First-principles data

At the HSE06 level, ZnCd5Se3Te2S [Pm] (remark: doubtful: it includes the strain energy of another functional's geometry) shows a mixing energy relative to ZnCd5Se3Te3 and ZnCd5Se3S3 in the Pm structure of 4.959 meV per atom.
At the r2SCAN level, the (110) VNiGa surface [I4mm, #107] (t_film = 7.5 Å) shows a density of electronic states g(E) within roughly 0.2 eV on either side of the Fermi level of 0.894 states/eV per atom.
At the PBEsol level, the (010) surface of Na2PtTe2 [Cmc21] (11.4 Å film) shows a CBM depth below vacuum of 3.92 eV.
At the PET-OMAD-S (machine-learned potential) level, Y2Sn3Si [C2221] (remark: doubtful: the cell and its end members may not have kept one structure) shows a mixing energy relative to YSi2 and YSn2 in the I41/amd structure of 50.11 meV per atom.
According to PBEsol, the neutral magnesium vacancy (V_Mg) in Mg2Pt6B [Fm-3m, #225] (simulation box of 36 atoms) has a density of electronic states g(E) within roughly 0.4 eV on either side of the Fermi level of 0.564 states/eV per atom.
At the MS-PBEl level, the (010) surface of In2Ga3P4As [Cm] (6.0 Å film) shows an E_vac − E_VBM of 5.25 eV.
At the r2SCAN level, SrPbGe [Pnma, #62] shows a mean atomic volume of 29.6 Å³ per atom.
At the r2SCAN level, W3Au [Fm-3m, #225] shows a crystal density of 19.00 g/cc, an average nearest-neighbor distance of 2.770 Å, a unit-cell parameter a of 6.396 Å, an avg. distance from W to its 8 NNs of 2.770 Å and an avg. distance from Au to its 8 NNs of 2.770 Å.
At the r2SCAN+rVV10 level, substitutional bismuth on the antimony site (Bi_Sb) (7-fold site) in Ba5Sb4 [P21/c, #14] (1 out of 16) (remark: doubtful: it includes the strain energy of another functional's geometry) shows a substitution energy of 0.34 eV.
According to HISS, the (11-20) surface of Cd2Zn3S2Te3 [R3m] (8.4 Å film) has a calculated bandgap energy of 2.73 eV.
At the BEEF-vdW level, a neutral S vacancy (site 6 of 10) in V3S5 [P1] (32-atom cell) shows a density of electronic states g(E) within roughly 0.4 eV on either side of the Fermi level of 0.585 states/eV per atom, a spin polarization near E_F of 19.64 %, a total magnetic moment per cell of 5.638 μB and a largest single-site spin moment (m_max) of 1.938 μB.
According to WC, the (100) Ag2GaAl6 surface [C2/m, #12] (t_film = 12.7 Å) has a vacuum work function of 4.03 eV.
According to MACE-MPA-0 (machine-learned potential), substitutional germanium on the silicon site (Ge_Si) in La2AlSi [Pmc21, #26] (1 out of 8) has a substitution energy of -0.29 eV.
According to PBEsol, Pt substituting for Mo in La2MoO6 [I41/acd] (1 in 4) has a total magnetic moment per cell of 2 μB and a largest single-site spin moment (m_max) of 0.552 μB.
At the r2SCAN level, Y4Ru3Ni [I4/mmm] shows a mean atomic volume of 19.4 Å³ per atom.
At the r2SCAN level, Sr2Cu2Zn [C2/m, #12] shows a density of electronic states g(E) within roughly 0.4 eV on either side of the Fermi level of 0.481 states/eV per atom, a G_H of 16.66 GPa, a Young's modulus E in the Hill approximation of 43.10 GPa, a ν (Hill average) of 0.294, a v_L (polycrystal) of 3.396 km s⁻¹ and a S-wave velocity of the polycrystalline material of 1.835 km s⁻¹.
At the rev-vdW-DF2 level, CaAgTeCl [C2/m, #12] shows a mean atomic volume of 26.3 Å³ per atom.
According to r2SCAN+rVV10, Hf2TaSi2 [P4/mbm, #127] has a mean atomic volume of 17.0 Å³ per atom.
According to SevenNet-l3i5 (machine-learned potential), the neutral scandium vacancy (V_Sc) (4-fold site) in MgYSc4Se8 [R3m, #160] (28-site supercell, all Δμ = 0 relative to the elemental phases) has a ΔE_f of 3.41 eV.
At the r2SCAN level, a neutral Ta-on-V antisite in Ta2V3Ni [R-3m] (24-atom cell) shows a density of electronic states g(E) within roughly 0.4 eV on either side of the Fermi level of 1.034 states/eV per atom.
According to HSE06, CeCuGe [P63/mmc] has a density of electronic states g(E) within roughly 0.4 eV on either side of the Fermi level of 0.210 states/eV per atom, a spin polarization near E_F of 30.35 % and a largest single-site spin moment (m_max) of 0.993 μB. Measurements on it find an ordered moment of 1.11 μB (for Ce, 1.5 K, neutron powder diffraction).
According to SevenNet-0 (machine-learned potential), the (001) surface of Tl2ReCl2Br4 [C2/m] (5.9 Å film) (remark: not the ground state) has a surface formation energy of 0.01 J/m2.
According to r2SCAN, a neutral C interstitial in Nb14WRh [Cmmm] (32-atom cell) has a density of electronic states g(E) within roughly 0.4 eV on either side of the Fermi level of 0.902 states/eV per atom.
At the rMS-RPBEl level, a neutral Cr-on-Li antisite in LiCrS2 [C2/m] (32-atom cell) shows a total magnetic moment per cell of 5.001 μB and a largest single-site spin moment (m_max) of 3.752 μB.